| Compound | Symmetry | Case | Theory | Remark | Result | lab value |
|---|---|---|---|---|---|---|
| BiSc2NaO6 | R3 | - | PBEsol | - | bulk modulus K 121 GPa | - |
| Hg2Cd2SeSTe2 | Pm | - | PET-OMat-S (machine-learned potential) | - | bulk modulus K 39 GPa | - |
| VGe | P2_13 | - | r2SCAN | - | atomic volume 14.2 Å^3/atom | - |
| Zn2GeSiSb4 | I-4 | - | r2SCAN | - | E_form -0.04 eV atom⁻¹ | - |
| Ga2InBSb4 | Pm | (001) in-plane biaxial strain of +3%, no out-of-plane cell relaxation | MACE-MPA-0 (machine-learned potential) | without LO-TO splitting | highest-frequency Γ mode without LO–TO splitting 396 cm^-1 | - |
| InNaRb2I4 | P2/m | - | r2SCAN | - | atomic volume 44.4 Å^3/atom | - |
| NiAs-type niobium(II) sulfide | - | biaxially strained by +1.5% in the (10-10) plane | LAK | - | atomic volume 16.7 Å^3/atom | unstrained NbS (P63/mmc): volume 15.42 Å³/atom (diffraction) |
| Mg6SiAl | P4/mmm | - | r2SCAN | - | density ρ 2.099 g/cm³; average distance from each atom to its closest neighbor 3.018 Å; unit cell dimension a 4.286 Å; c lattice constant 8.654 Å; mean bond length between the Si site and its 12 nearest neighbours 3.020 Å | - |
| NiSrSeO6 | P312 | external pressure of 4 GPa | PBEsol | - | atomic volume 11.9 Å^3/atom | - |
| Au | Fm-3m | - | LDA | - | elastic stiffness coefficient c44 37.66 GPa; ν (Hill average) 0.439; longitudinal wave speed cL in a polycrystal 3.408 km s⁻¹; polycrystalline shear wave velocity 1.127 km s⁻¹; ΘD (elastic) 149.8 K | C44 40 GPa (single crystal), Poisson's ratio 0.44 (293 K), longitudinal speed of sound 3.24 km/s (approximate), transverse speed of sound 1.2 km/s (approximate), Debye temperature 162 K (calorimetric, limit T to 0 K) |
| Y4O | Pm-3m | cell parameters taken from La4O | PBEsol | - | average distance from each atom to its closest neighbor 2.761 Å; mean first-shell distance at the Y site 3.254 Å | - |
| LaSrAsS | R3m | [11-20], [0001] shear strain component = +3.6% | r2SCAN | without LO-TO splitting | highest-frequency Γ mode without LO–TO splitting 214 cm^-1 | - |
| Zn3AuMg2 | R-3m | - | HSE06 | - | D(E) averaged from about 0.2 eV below to about 0.2 eV above EF 0.193 states/eV per atom | - |
| Sc2CuO | R3m | - | LDA | doubtful: it includes the strain energy of another functional's geometry | E_form -1.63 eV atom⁻¹ | - |
| NaBC | P6_3/mmc | biaxially strained by -3% in the (0001) plane | r2SCAN | doubtful | εs 10.2 | - |
| TaNaO2 | P6_3/mmc | - | r2SCAN+D3(BJ) | - | εs 10.0 | - |